DFT results

According to PBEsol, RhRu5 in P-6m2 has a phonon-limited basal-plane resistivity at 300 K of 7.684 μΩ·cm, a c-axis ρe-ph at 300 K of 8.631 μΩ·cm, an e-ph coupling constant of 0.436 and a conduction-electron mean free path at 300 K of 7.312 nm.

At the r2SCAN level, hcp Ti shows a V/N of 17.3 Å^3/atom. When Ti (P63/mmc) is measured, the volume is 17.66 Å³/atom (diffraction).